Simulation summary

Mo3Co3Al2(10-10) surface in R32, 4.0 Å thick / r2SCAN+rVV10 / electron work function: 4.3 eV
Au4AgCu2 in Pbam, neutral Cu-on-Ag antisite (Cu_Ag), 28-atom supercell, referenced to the pure elements / HSE06 (remark: doubtful: it includes the strain energy of another functional's geometry) / E_form: 0.1 eV
Al2BAs3(100) surface in I-4m2, 9.4 Å thick / HSE06 / EA: 4.7 eV
Pd5CuIn2 in Pbam / r²SCAN / density of states N(E) averaged over approximately EF ± 0.4 eV: 0.346 states/eV per atom
Ag2SiSe3(100) surface in Cmc2_1, 12.0 Å thick / HLE16 / valence band maximum below the vacuum level: 7.0 eV
ZrNbAlC in P-3m1, Si on the Al site (Si_Al), substituted fraction x = 1/8 / TM (remark: doubtful: it includes the strain energy of another functional's geometry) / energy of substitution: -0.5 eV
MgZn4 in C2/m, In on the Zn site (In_Zn) (site 1 of 2), substituted fraction x = 1/24 / r²SCAN (remark: doubtful) / energy of substitution: 0.2 eV
In2MnTi2S6 in C2/m / PBEsol / magnetic moment per atom: 0.3 Bohr magnetons per atom
MgNbCo2, thin (110)-oriented layer, t ≈ 9 Å, outermost Co atoms replaced with Rh / PBEsol / electron work function: 4.3 eV
Rb5Co2O4 in P-1, Ir on the Co site (Ir_Co) (3-fold site), substituted fraction x = 1/8 / HSE06 (remark: doubtful) / theoretical largest energy gap near the Fermi level: 1.949 eV
CsAgAu2Se2 in C2/m, neutral missing Au atom (V_Au), 36-atom supercell, referenced to the pure elements / HSE06 (remark: doubtful: it includes the strain energy of another functional's geometry) / E_form: 1.6 eV
LaSc5Zn4 in P4/mmm, (110) surface, 7.0 Å film / HSE06 / electron work function: 3.6 eV
Li2CdSiS4 in I-4 / PBEsol / theoretical energy band gap: 3.2 eV; vs expt.: Li2CdSiS4 (Pmn21): band gap = 3.76 eV
Sr3InRhO6 in R-3c, Ni on the Rh site (Ni_Rh), substituted fraction x = 1/4 / r²SCAN / cell spin magnetic moment: 1 μ_B / maximum site-projected spin moment: 1.032 μ_B
Au2Ag3 in R-3m / PBEsol / volume per atom: 17 Å^3/atom
Cd2Zn3S3Se2 in Cm, neutral S vacancy (next to 4 Zn), 30-atom cell, from the pure elements / HSE06 (remark: doubtful: it includes the strain energy of another functional's geometry) / E_form: 3.7 eV